First-principles data

Ca2N (space group R-3m), at 3 GPa / MS2 / DOS near EF (about ±0.2 eV) 0.322 states/eV per atom / average Fermi velocity 4.295 10⁵ m/s
MnFeP2 (space group Pmn21) / AM05 / magnetic moment 0.2 Bohr magnetons per atom
InGaBi2 (space group P3m1) / GGA-PBE / DOS near EF (about ±0.2 eV) 0.099 states/eV per atom
anatase-type SnO2 (space group I41/amd), -1.5% biaxial strain in the (100) plane / GGA-PBEsol / lowest Γ-point phonon frequency excluding acoustic modes (imaginary reported as negative) 143.2 cm⁻¹ / relative permittivity εr (electronic contribution, averaged over directions) 4.083 / long-wavelength refractive index n∞ averaged over polarisation directions 2.021; vs measured: unstrained SnO2 (P42/mnm): electronic permittivity = 4.1 (approximate value); unstrained SnO2 (cassiterite, P42/mnm): refractive index = 2.029 (single crystal, at 589 nm, mean of the principal indices)
monoclinic NiAl₅ (space group #12) / r²SCAN / V/N 14 A^3/atom
hexagonal LuAuSn (space group #186) / TPSS / calculated energy band gap 0.0 eV
orthorhombic tridymite (silicon(IV) oxide) (space group #20), +1% biaxial strain in the (001) plane / GGA-PBE / unit-cell edge length a 5.093 Å / cell length b 8.986 Å / unit-cell edge length c 8.396 Å / theoretical density 2.077 g/cm3 / ⟨dNN⟩ 1.621 Å / shortest Si nearest-neighbour distance 1.616 Å; vs measured: SiO2 (C2221): a = 5.034, b = 8.755, c = 8.212 Å (diffraction, on the paper's own axes); unstrained SiO2 (α-tridymite, C2221): density = 2.26 g/cm³ (natural mineral)
rhombohedral barium metatitanate / WC / harmonic average of the effective mass of holes over crystal directions 1.145 m_0